Benchmark for half-Heusler NbRuSb (F-43m)

Lattice constant a: experiment: 6.137 Å (experimental value quoted from Evers et al.) | calculated: DFT (PBE) 6.179 Å; r2SCAN meta-GGA 6.162 Å; DFT (PBEsol) 6.122 Å